We ran CHGNet 0.3.0 (machine-learned potential) on HfZrTi2S8 (Pm) and found that its V/N is 19 Å^3/atom.

We ran PBE on rutile germania (P42/mnm, no. 136) (+1.5% biaxial strain in the (001) plane) and found that its V/N is 10 Å^3/atom. In the lab, unstrained GeO2 (P42/mnm) shows a volume of 9.23 Å³/atom (diffraction).